Calculations on Hg₃SSe₃Zn in R3m (cell parameters taken from Cd₃ZnSSe₃) with PET-OMat-S (machine-learned potential) yield an arithmetic mean of the Voigt and Reuss shear moduli of 16.78 GPa, an E_Hill of 45.40 GPa, a c11 of 79.97 GPa, a c12 of 41.51 GPa, a c13 of 33.78 GPa and a c33 of 85.01 GPa.
Calculations on tetragonal scheelite bismuth orthovanadate (relaxed from C2/c) with MACE-MPA-0 (machine-learned potential) yield a V/N of 13.1 A^3/atom. When BiVO4 (Pbcn) is measured, the volume is 13.51 Å³/atom (diffraction).
With B3LYP, we obtain for Al₃Ga₂InSb₆ in Cm a calculated smallest valence-to-conduction band gap at the same k-point of 1.400 eV.
Calculations on Eu3BiSb5 in P21/m with PBE+U yield a formation enthalpy of -0.68 eV/atom.
With WC, we obtain for CuLaO₄Sr in Cmmm (remark: doubtful: it includes the strain energy of another functional's geometry) a formation enthalpy of -2.32 eV/atom.
With DFT (PBEsol), we obtain for indium(II) sulfide in F4̄3m (remark: doubtful: it includes the strain energy of another functional's geometry) a total energy with respect to the P63/mmc structure of 290.2 meV/atom.
Calculations on N₃VW₂ in R32 (R32 configuration, 67% heteroatomic pairs) with RPBE yield a mean density of states in a window of roughly ±0.4 eV centred on EF of 0.495 states/eV per atom.
With DFT-LDA, we obtain for VHf2Se6 in P-3m1 a V/N of 21.4 A^3/atom.